Formula & Space group & Method & Average volume per atom [A^3/atom] & experimental value \\
\hline
C4H16I4N2O2Sn & P21/c & r²SCAN+rVV10 & 13 & volume = 13.93 Å³/atom (296 K, diffraction) \\
Ag$_3$ZnIn & P-1, No. 2 & r2SCAN meta-GGA & 18 & - \\
Mg$_2$ZnGa$_3$ & Fmmm, No. 69 & r2SCAN meta-GGA & 18 & - \\
Y$_2$NiRuGa$_4$ & Amm2, No. 38 & r2SCAN meta-GGA & 18 & - \\
Au$_2$BiP$_2$ & C2/m, No. 12 & r2SCAN meta-GGA & 22 & - \\
Ca$_3$Rh$_2$(SeO$_3$)$_6$ & R-3c, No. 167 & r2SCAN meta-GGA & 14 & - \\
Na5CmO5 & C2/m & r2SCAN meta-GGA & 14 & - \\
PdAu2In4 & R-3m & r2SCAN meta-GGA & 22 & - \\
AgTe & Pnma & r²SCAN+rVV10 & 26 & volume = 25.74 Å³/atom (diffraction) \\
Rb$_3$Ce$_2$YSe$_6$ & C2/m, No. 12 & r²SCAN+rVV10 & 32 & - \\
Cs3ErY2Te6 & C2/m & r²SCAN+rVV10 & 39 & - \\
Rb$_5$ZnO$_2$Te & P4/mmm, No. 123 & r²SCAN+rVV10 & 33 & - \\